DFT results

## (10-10) cinnabar cadmium telluride surface, 5.2-Å-thick slab
r2SCAN results
ionization potential (IP): 5.55 eV
experimental value: CdTe (phase not stated): ionisation energy 5.78 eV (p-type, quoted as hole affinity)

## Cd2I3Cl (space group R-3m, no. 166), two-dimensional structure, 1L
PBE+D3(BJ) results
ionization potential (IP): 6.29 eV

## SnGe2S3Se3 (space group P31m, no. 157), two-dimensional structure, number of layers: 2
LDA results
remark: doubtful
ionization potential (IP): 5.85 eV

## (11-20) GaAlP2 surface (space group P3m1, no. 156), 5.8-Å-thick slab
HSE06@PBE results
ionization potential (IP): 6.20 eV

## (100) zirconia surface (space group P4_2/nmc, no. 137), 9.0-Å-thick slab
HSE06@PBE results
ionization potential (IP): 6.25 eV

## HfZrO4 (space group P21/m), (001) surface, 21.4 Å film
PBEsol results
remark: doubtful: the cells may differ in a second way, such as a distortion that only some of them made, so their differences needn't come from the stated change
ionization potential (IP): 5.76 eV

## (11-20) Be3ZnS2Te2 surface (space group R3m, no. 160), 5.8-Å-thick slab
vdW-DF-cx results
ionization potential (IP): 5.67 eV

## SnSb2Te4 (space group R-3m, no. 166), two-dimensional structure, 1L
rev-vdW-DF2 results
ionization potential (IP): 5.08 eV

## CdZnTe2 (space group P3m1), (11-20) surface, 4.4 Å film
PBE+D4 results
ionization potential (IP): 5.60 eV

## BiSbSeTe2 (space group R3m), sheet, 1 layer
revPBE+D3(BJ) results
remark: doubtful
ionization potential (IP): 4.98 eV

## (100) cesium lead bromide surface (space group I4/mcm, no. 140), 8.3-Å-thick slab
LDA results
ionization potential (IP): 6.50 eV
experimental value: CsPbBr3 (orthorhombic perovskite, Pnma): ionisation energy 5.3 eV (polycrystalline film, measured in air, photoelectron spectroscopy in air)

## ReAg2Cl6 (space group R-3, no. 148), two-dimensional structure, number of layers: 2
vdW-DF-C09 results
ionization potential (IP): 6.22 eV

## (100) InGa4As5 surface (space group I-4, no. 82), 9.1-Å-thick slab
HSE06 results
ionization potential (IP): 5.28 eV

## sodium chloride, thin film exposing the (001) face, about 14 Å thick, with potassium in place of the outermost sodium
r2SCAN results
ionization potential (IP): 5.84 eV

## boron nitride, two-dimensional structure
PBEsol results
ionization potential (IP): 5.90 eV

## (001) rutile hafnium oxide surface, 4.8-Å-thick slab
LDA results
ionization potential (IP): 4.98 eV

## (11-20) wurtzite aluminum arsenide surface (space group P6_3mc, no. 186), 8.0-Å-thick slab
PBEsol results
ionization potential (IP): 5.54 eV
experimental value: AlAs (F-43m): ionisation energy 6 eV

## (11-20) RbScO2 surface (space group R-3m, no. 166), 9.6-Å-thick slab
LDA results
ionization potential (IP): 3.85 eV

## GeAsSe, neutral vacancy on the germanium sublattice (site 2 of 2) in a sheet, 24 atoms/cell
HSE06@PBE results
ionization potential (IP): 5.50 eV

## 1T-tin diselenide, two-dimensional structure, 1L
PBE+D3(BJ) results
ionization potential (IP): 5.95 eV

## (010) Al4As3Sb surface (space group Cm, no. 8), 10.3-Å-thick slab
LDA results
ionization potential (IP): 5.26 eV

## Ge2SSe (space group P21/m), sheet, 3 layers
LDA results
ionization potential (IP): 4.93 eV
experimental value: Ge2SSe (alloy, Pnma): ionisation energy 5.6 eV (XPS)

## In4TeSe2S, two-dimensional structure
r2SCAN results
remark: doubtful
ionization potential (IP): 6.17 eV

## WSeTe, sheet
r2SCAN results
remark: doubtful
ionization potential (IP): 5.50 eV

## (001) cotunnite-type strontium hydride surface, 18.0-Å-thick slab
PBEsol results
ionization potential (IP): 4.19 eV

## (001) θ-alumina surface, 10.9-Å-thick slab
PBEsol results
ionization potential (IP): 6.63 eV

## (010) lanthanum sulfide surface (space group Pnma, no. 62), 6.1-Å-thick slab
PBEsol+D3 results
ionization potential (IP): 4.74 eV

## (11-20) InGaN2 surface (space group R3m, no. 160), 10.2-Å-thick slab
HSE06@PBE results
ionization potential (IP): 6.06 eV

## ZrSnS4 (space group P2/m, no. 10), two-dimensional structure, 1L
PW91 results
ionization potential (IP): 6.63 eV

## (010) Sr3As4 surface (space group Fdd2, no. 43), 8.9-Å-thick slab
PBE+D3(BJ) results
ionization potential (IP): 3.28 eV

## (001) HT-clinoenstatite magnesium metasilicate surface, 9.8-Å-thick slab
r2SCAN+rVV10 results
ionization potential (IP): 6.47 eV

## (11-20) CdZnS2 surface (space group R3m, no. 160), 7.9-Å-thick slab
LDA results
ionization potential (IP): 6.30 eV